DFT results

## CsBiF₆ (cesium hexafluorobismuthate) (R3̄)
DFT (PBEsol) results
cell volume per atom: 19.2 Å3/atom
experimental value: volume = 18.78 Å³/atom (diffraction)

## Y₂AlAs₃ (P6̄m2)
DFT (PBE) results
remark: doubtful: it includes the strain energy of another functional's geometry
enthalpy of formation: -0.91 eV atom⁻¹